1. PbAu₃La₄ in Pmm2, no. 25: r²SCAN+SOC V/N 29.2 Å³/atom
2. GaHgCl₄ in P1̄, no. 2, at p = 2 GPa: B3PW91 calculated lowest direct bandgap 4.307 eV
3. C₁₂H₁₂S₄ in P2₁/c, no. 14, at p = 1 GPa: HSE06+D3(BJ) calculated Eg 2.27 eV
4. YbPt in Pm-3m, -1.2% biaxial strain in the (111) plane: r²SCAN+rVV10 V/N 18.7 Å³/atom [expt.: unstrained YbPt (Pnma): volume 20.63 Å³/atom (diffraction)]
5. Cu₃Au₂Ca₂ in C2/m, no. 12: r2SCAN density of states N(E) averaged over approximately EF ± 0.2 eV 0.286 states/eV per atom
6. Cd₅S₄Se in I4/m, no. 87: MACE-MPA-0 (machine-learned potential) V/N 21.4 Å³/atom
7. SC16 GaAs, (001) plane strained biaxially by +2.4%, remaining dimensions unchanged: r²SCANh strain energy 12.12 meV atom⁻¹, average in-plane stress (tensile positive) 3.711 GPa
8. YCa₂SbO₆ in Fm3̄m, no. 225: PBEsol refractive index at 193 nm 1.997, k at 193 nm 1.664, isotropically averaged refractive index n(λ → ∞) 2.007, birefringence Δn (ne − no) 0.000
9. Pb₂Se₃ in R3̄m, no. 166, fixed Sn₂Se₃ cell: HSE06 calculated Eg 0.00 eV
10. Nb3Ru4Pt in I4/mmm: PBEsol mass density 11.96 g/cm³, ⟨dNN⟩ 2.619 angstrom, length of lattice vector a 4.421 angstrom, c-axis length 12.47 angstrom, mean Pt-site bond distance (CN = 14) 2.900 angstrom
11. WMnSrO₆ in P312, no. 149: PBEsol V/N 13.2 Å³/atom
12. CuPdZr₂ in P4/mmm, no. 123, +2% [110] uniaxial strain, lateral dimensions fixed: PET-OMAD-S (machine-learned potential) strain energy 3.895 meV atom⁻¹, applied uniaxial stress (σ > 0 for tension) 3.504 GPa
13. CuGe₄ in P3₁21, no. 152: r²SCAN+rVV10 ΔHf 0.30 eV/atom
14. Ag₄TiMg in Cmmm, no. 65, -0.75% uniaxial strain parallel to [100]: r2SCAN density of states N(E) averaged over approximately EF ± 0.2 eV 0.436 states/eV per atom, strain energy 0.434 meV atom⁻¹, applied uniaxial stress (σ > 0 for tension) -1.218 GPa
15. MgS in Cmcm, no. 63: HSE06 calculated Eg 3.89 eV
16. NbRh in Cmmm: SOGGA density of states N(E) averaged over approximately EF ± 0.2 eV 0.889 states/eV per atom, average vF 4.028 10⁵ m/s